Simulation summary

Y$_{2}$Ir$_{6}$B (Fm$\bar{3}$m, no. 225) (biaxially strained by +2% in the (001) plane) was studied in HSE06, where its electronic density of states near the Fermi level (within about 0.2 eV) equals 0.346 states/eV per atom, its strain-induced change in total energy equals 15.33 meV per atom and its mean in-plane normal stress in the tension-positive convention equals 7.768 GPa.
Sr$_{3}$Zn$_{4}$Si$_{2}$ (C2/m, no. 12) ((001) biaxial strain, ε$_{∥}$ = +2.25%, ε$_{⊥}$ = 0) was studied in LDA, where its electronic density of states near the Fermi level (within about 0.2 eV) equals 0.408 states/eV per atom, its strain-induced change in total energy equals 9.591 meV per atom and its mean in-plane normal stress in the tension-positive convention equals 2.883 GPa.
VRuCrPt (Pmmm, no. 47) was studied in r2SCAN, where its electronic density of states near the Fermi level (within about 0.2 eV) equals 0.892 states/eV per atom and its avg. Fermi velocity v$_{F}$ equals 4.263 10⁵ m/s.
Within PBEsol, Y$_{3}$Sc$_{3}$C$_{2}$ (C2, no. 5) (remark: doubtful: the average over energy may be far from the value at the Fermi level itself, and can even change the other way) is found to have an electronic density of states near the Fermi level (within about 0.2 eV) of 1.169 states/eV per atom.
Within PBEsol, Ba3NaMg4 (P4/mmm) is found to have an electronic density of states near the Fermi level (within about 0.2 eV) of 0.863 states/eV per atom.
Co (Fm-3m) was studied in LDA, where its electronic density of states near the Fermi level (within about 0.2 eV) equals 1.203 states/eV per atom, its avg. Fermi velocity v$_{F}$ equals 3.586 10⁵ m/s, its DOS spin polarization near E$_{F}$ equals -61.16 %, its isotropic shear modulus μ (Hill approximation) equals 125.7 GPa, its E$_{Hill}$ equals 324.9 GPa and its C$_{11}$ equals 357.2 GPa. Experiment gives it a Young's modulus of 199.7 GPa (β (fcc), 298 K) and a C11 of 225 GPa (298 K). Experiment gives Co (hcp, P63/mmc) a shear modulus of 76.4 GPa.
Within PBEsol, AgCu$_{4}$NiSn$_{2}$ (Pmm2, no. 25) is found to have an electronic density of states near the Fermi level (within about 0.2 eV) of 0.355 states/eV per atom.
Co$_{5}$Pt$_{4}$Ni (Pmmm, no. 47) was studied in HSE06, where its electronic density of states near the Fermi level (within about 0.2 eV) equals 0.476 states/eV per atom, its DOS spin polarization near E$_{F}$ equals -49.44 % and its max. atomic spin moment m$_{s}$ equals 2.344 Bohr magnetons.
HfAg (P4/nmm, no. 129) (strained +2.25% in shear between [100] and [001]) was studied in HSE06, where its electronic density of states near the Fermi level (within about 0.2 eV) equals 0.410 states/eV per atom and its avg. Fermi velocity v$_{F}$ equals 5.735 10⁵ m/s.
Au$_{5}$In$_{2}$Sn$_{2}$ (P$\bar{3}$m1, no. 164) (at 1 GPa) was studied in PBEsol (remark: doubtful), where its electronic density of states near the Fermi level (within about 0.2 eV) equals 0.329 states/eV per atom.
PdPt$_{2}$AsTe (P2$_{1}$/m, no. 11) was studied in r2SCAN, where its electronic density of states near the Fermi level (within about 0.2 eV) equals 0.453 states/eV per atom.
Within TPSS, rhombohedral LaNiO$_{3}$ is found to have an electronic density of states near the Fermi level (within about 0.2 eV) of 0.324 states/eV per atom.
MoCu$_{3}$ (Fm$\bar{3}$m, no. 225) (at the lattice parameters of TiCu$_{3}$) was studied in vdW-DF2, where its electronic density of states near the Fermi level (within about 0.2 eV) equals 0.812 states/eV per atom and its avg. Fermi velocity v$_{F}$ equals 2.522 10⁵ m/s.
MgLaAgPb2 (I-4m2) was studied in TPSS, where its electronic density of states near the Fermi level (within about 0.2 eV) equals 0.576 states/eV per atom.
Hf2NbMn3 (R-3m) was studied in optB86b-vdW, where its electronic density of states near the Fermi level (within about 0.2 eV) equals 0.945 states/eV per atom, its DOS spin polarization near E$_{F}$ equals 29.65 % and its max. atomic spin moment m$_{s}$ equals 0.905 Bohr magnetons.
Within LAK, PdNi$_{2}$InSb (P3m1, no. 156) ((0001) biaxial strain, ε$_{∥}$ = +3%, ε$_{⊥}$ = 0) is found to have an electronic density of states near the Fermi level (within about 0.2 eV) of 0.536 states/eV per atom.
Within r2SCAN, MgScPd2 (Cmmm) is found to have an electronic density of states near the Fermi level (within about 0.2 eV) of 0.492 states/eV per atom.
Within HSEsol, MnFePtNi5 (Amm2) (on the lattice of MnFeCoNi5) is found to have an electronic density of states near the Fermi level (within about 0.2 eV) of 0.151 states/eV per atom, a DOS spin polarization near E$_{F}$ of 29.91 % and a max. atomic spin moment m$_{s}$ of 3.869 Bohr magnetons.
TaTiW$_{4}$ (C2/m, no. 12) was studied in vdW-DF2, where its electronic density of states near the Fermi level (within about 0.2 eV) equals 0.658 states/eV per atom.
MnNi$_{5}$Al$_{4}$ (P4/mmm, no. 123) was studied in PBEsol, where its electronic density of states near the Fermi level (within about 0.2 eV) equals 0.523 states/eV per atom, its DOS spin polarization near E$_{F}$ equals -10.72 %, its max. atomic spin moment m$_{s}$ equals 3.395 Bohr magnetons, its spin-orbit-induced magnetic anisotropy energy (positive for an easy axis) equals 0.000 meV per atom, its E$_{MCA}$/V (easy axis positive) equals 0.005 MJ/m³ and its orbital magnetic moment of the most magnetic element equals 0.012 Bohr magnetons.
Sc$_{3}$Cu$_{4}$ (I4/mmm, no. 139) was studied in r2SCAN+rVV10, where its electronic density of states near the Fermi level (within about 0.2 eV) equals 0.516 states/eV per atom, its DOS spin polarization near E$_{F}$ equals 30.25 % and its max. atomic spin moment m$_{s}$ equals 0.335 Bohr magnetons.
TaVSSe$_{3}$ (P3m1, no. 156) (at the lattice parameters of TaSnSSe$_{3}$) was studied in optB88-vdW, where its electronic density of states near the Fermi level (within about 0.2 eV) equals 0.736 states/eV per atom, its DOS spin polarization near E$_{F}$ equals 43.30 % and its max. atomic spin moment m$_{s}$ equals 1.442 Bohr magnetons.
Within vdW-DF3-opt2, SrAg$_{4}$ (I4/mmm, no. 139) is found to have an electronic density of states near the Fermi level (within about 0.2 eV) of 0.380 states/eV per atom.
Sc$_{3}$Rh$_{2}$Pt (P4/mmm, no. 123) ((001) biaxial strain, ε$_{∥}$ = -3%, ε$_{⊥}$ = 0) was studied in LDA (remark: doubtful: the k-mesh, or the interpolation on it, may be too coarse), where its electronic density of states near the Fermi level (within about 0.2 eV) equals 0.440 states/eV per atom, its strain-induced change in total energy equals 36.49 meV per atom and its mean in-plane normal stress in the tension-positive convention equals -12.46 GPa.
Within rev-vdW-DF2, V$_{6}$CrGe (Pm$\bar{3}$, no. 200) is found to have an electronic density of states near the Fermi level (within about 0.2 eV) of 0.861 states/eV per atom.
Within HSE06, PtAu5 (P-62m) is found to have an electronic density of states near the Fermi level (within about 0.2 eV) of 0.248 states/eV per atom.
Within r2SCAN, AlB2-type BaGa$_{2}$ is found to have an electronic density of states near the Fermi level (within about 0.2 eV) of 0.553 states/eV per atom and an avg. Fermi velocity v$_{F}$ of 3.501 10⁵ m/s.
CdPt2Al (P4/mmm) (on the lattice of MgPt2Al) was studied in PBEsol, where its electronic density of states near the Fermi level (within about 0.2 eV) equals 0.359 states/eV per atom, its avg. Fermi velocity v$_{F}$ equals 6.682 10⁵ m/s, its isotropic shear modulus μ (Hill approximation) equals 60.64 GPa, its E$_{Hill}$ equals 166.6 GPa, its C$_{11}$ equals 268.5 GPa and its C$_{12}$ equals 188.2 GPa.
Ca2Pt6Si (C2/m) was studied in PBEsol, where its electronic density of states near the Fermi level (within about 0.2 eV) equals 0.347 states/eV per atom, its isotropic shear modulus μ (Hill approximation) equals 60.09 GPa, its E$_{Hill}$ equals 160.7 GPa, its Poisson's ratio (Voigt–Reuss–Hill average) equals 0.337, its longitudinal sound speed in the polycrystalline material equals 4.235 km s⁻¹ and its v$_{t}$ (polycrystal) equals 2.099 km s⁻¹.
Ti2HfVN4 (R3m) (-1.5% biaxial strain in the (0001) plane) was studied in r2SCAN, where its electronic density of states near the Fermi level (within about 0.2 eV) equals 0.487 states/eV per atom, its strain-induced change in total energy equals 7.802 meV per atom and its mean in-plane normal stress in the tension-positive convention equals -8.275 GPa.
Within HSE06, Au2In (P63/mmc) is found to have an electronic density of states near the Fermi level (within about 0.2 eV) of 0.192 states/eV per atom.
SbBTe (R-3m) was studied in r2SCAN+rVV10, where its electronic density of states near the Fermi level (within about 0.2 eV) equals 0.390 states/eV per atom.